Simulation summary

[DFT-PBEsol] LiGe₂N₃ (space group Cmc2₁, #36): cell length a = 9.546 Å, unit-cell edge length b = 5.516 Å, cell parameter along the c axis = 5.046 Å, mass per unit volume = 4.855 g/cc, average nearest-neighbor distance ⟨d_NN⟩ = 1.865 Å, mean Li–neighbor distance (4 nearest neighbors) = 2.104 Å; vs experiment: a = 9.557, b = 5.52, c = 5.049 Å (293 K, powder XRD, on the paper's own axes)
[RPBE+D3] wurtzite MgSe, (10-10)-oriented surface, thickness t = 18.3 Å: ionisation energy = 6.25 eV
[DFT-PBEsol] Ba₂SrSi₆ (space group P-3m1, #164): B_0 = 59 GPa
[DFT (r2SCAN)] Y₂Al₃SnSi (space group Cm, #8), (010)-oriented surface, thickness t = 4.1 Å: DOS within ~0.2 eV of E_F = 0.519 states/eV per atom